At the HSE06 level, spinel zinc iron oxide shows a maximum local magnetic moment of 4.06 μ_B and a μ_0M_s of 1.55 T. Experiment gives it an ordered moment of 4 μB (spinel, for Fe, extrapolated to 0 K). Experiment gives ZnFe2O4 (spinel, Fd-3m) a saturation magnetisation of 0.319 T (film, nanostructure, sputtered, annealed 200 C in air, nanocrystalline, cation-disordered, field in plane).

According to r²SCAN, Ti2FeHg2 (I4/mmm) has a maximum local magnetic moment of 2.20 μ_B, a μ_0M_s of 0.00 T and a magnitude of the spin polarization at the Fermi level of 0.00 %.

At the r2SCAN+U level, Cu2CoMnO4 (P2/m) shows a maximum local magnetic moment of 2.83 μ_B, a μ_0M_s of 0.00 T and a min(E_non-FM) − EFM of -7 meV per magnetic atom.

At the r²SCAN level, PtCo (Pmma) shows a maximum local magnetic moment of 2.24 μ_B, a μ_0M_s of 1.12 T, a magnitude of the spin polarization at the Fermi level of 61 % and a min(E_non-FM) − EFM of 64 meV per magnetic atom. Experimentally, PtCo (CuAuI type, P4/mmm) has an ordered moment of 1.6 μB (for Co, ordered). Experimentally, PtCo (L1_0, P4/mmm) has a saturation magnetisation of 1 T (298 K).

According to r2SCAN+U, K2Cu4O17S4 (P-421c) has a maximum local magnetic moment of 0.73 μ_B, a μ_0M_s of 0.00 T and a min(E_non-FM) − EFM of -12 meV per magnetic atom.

At the r²SCAN level, TcW3As8 (C2/m) (remark: the magnetic order is undecided) shows a maximum local magnetic moment of 0.41 μ_B, a μ_0M_s of 0.00 T, a magnitude of the spin polarization at the Fermi level of 0.00 % and a min(E_non-FM) − EFM of -3 meV per magnetic atom.

At the r²SCAN level, Ir2KO4 (Pmmn) (remark: the magnetic order is undecided) shows a maximum local magnetic moment of 0.25 μ_B, a μ_0M_s of 0.06 T, a magnitude of the spin polarization at the Fermi level of 38 % and a min(E_non-FM) − EFM of 0.0 meV per magnetic atom.

At the r2SCAN+U level, Ru2Ag2O7 (Fd-3m) shows a maximum local magnetic moment of 1.50 μ_B, a μ_0M_s of 0.36 T, a magnitude of the spin polarization at the Fermi level of 49 % and a min(E_non-FM) − EFM of 12 meV per magnetic atom.

At the r²SCAN level, Ca3Ga (Cmcm) shows a maximum local magnetic moment of 0.08 μ_B, a μ_0M_s of 0.02 T, a magnitude of the spin polarization at the Fermi level of 30 % and a min(E_non-FM) − EFM of 43 meV per magnetic atom.

According to r²SCAN, CuY16Si11 (P-4) (remark: the magnetic order is undecided) has a maximum local magnetic moment of 0.11 μ_B, a μ_0M_s of 0.03 T and a magnitude of the spin polarization at the Fermi level of 36 %.

At the r²SCAN level, Fe2As (diiron arsenide) (P4/nmm) shows a maximum local magnetic moment of 2.94 μ_B, a μ_0M_s of 0.00 T, a magnitude of the spin polarization at the Fermi level of 0.00 % and a min(E_non-FM) − EFM of -4.5 meV per magnetic atom. In the lab, Fe2As (P4/nmm) shows an ordered moment of 1.28 μB (Cu2Sb type, for Fe, site M(I)).

According to HSE06, LiCu7Mo3O16(ClO4) (Pm) (remark: the magnetic order is undecided) has a maximum local magnetic moment of 0.74 μ_B, a μ_0M_s of 0.03 T and a min(E_non-FM) − EFM of -8 meV per magnetic atom.

At the r²SCAN level, Co2SmP2 (I4/mmm) (remark: 4f moments left out; the magnetic order is undecided) shows a maximum local magnetic moment of 0.88 μ_B, a μ_0M_s of 0.27 T, a magnitude of the spin polarization at the Fermi level of 1 % and a min(E_non-FM) − EFM of 0.0 meV per magnetic atom.

At the r²SCAN level, Cd5Fe6O14 (Cmc21) shows a maximum local magnetic moment of 3.59 μ_B, a μ_0M_s of 0.00 T and a min(E_non-FM) − EFM of -234 meV per magnetic atom.

At the r²SCAN level, AlW2V2C3 (P63/mmc) (remark: the magnetic order is undecided) shows a maximum local magnetic moment of 0.29 μ_B, a μ_0M_s of 0.00 T, a magnitude of the spin polarization at the Fermi level of 0.00 % and a min(E_non-FM) − EFM of -1 meV per magnetic atom.

According to r2SCAN+U, Ni2SiO4 (dinickel orthosilicate) (Imma) (remark: the magnetic order is undecided) has a maximum local magnetic moment of 1.71 μ_B, a μ_0M_s of 0.00 T and a min(E_non-FM) − EFM of -18 meV per magnetic atom. Experimentally, Ni2SiO4 (Pnma) has an ordered moment of 2.03 μB (for Ni, 2 K, neutron powder diffraction).

At the r2SCAN+U level, Mo8IrSc7O32 (C2/m) shows a maximum local magnetic moment of 0.57 μ_B, a μ_0M_s of 0.00 T and a min(E_non-FM) − EFM of -3 meV per magnetic atom.

According to r²SCAN, FeLaGe2O7 (C2) has a maximum local magnetic moment of 3.88 μ_B, a μ_0M_s of 0.00 T and a min(E_non-FM) − EFM of -69 meV per magnetic atom.

According to PBEsol, RuCrP (P-62m) has a maximum local magnetic moment of 2.12 μ_B, a μ_0M_s of 0.00 T, a magnitude of the spin polarization at the Fermi level of 0.00 % and a min(E_non-FM) − EFM of -129 meV per magnetic atom.

At the r²SCAN level, MnHfB4 (Cmmm) shows a maximum local magnetic moment of 1.74 μ_B, a μ_0M_s of 0.00 T, a magnitude of the spin polarization at the Fermi level of 0.00 % and a min(E_non-FM) − EFM of -29 meV per magnetic atom.

According to PBE0, Ba7Ca8NiO32 (P1) (remark: the magnetic order is undecided) has a maximum local magnetic moment of 1.67 μ_B and a μ_0M_s of 0.03 T.

At the r²SCAN level, Ti13B12 (Cmmm) shows a maximum local magnetic moment of 0.92 μ_B, a μ_0M_s of 0.00 T, a magnitude of the spin polarization at the Fermi level of 0.00 % and a min(E_non-FM) − EFM of -55 meV per magnetic atom.

According to r2SCAN+U, La3MoO7 (P212121) has a maximum local magnetic moment of 0.49 μ_B, a μ_0M_s of 0.00 T and a min(E_non-FM) − EFM of -22 meV per magnetic atom.

At the r²SCAN level, Re2Fe (I4/mmm) shows a maximum local magnetic moment of 2.91 μ_B, a μ_0M_s of 0.93 T, a magnitude of the spin polarization at the Fermi level of 5 % and a min(E_non-FM) − EFM of 6 meV per magnetic atom.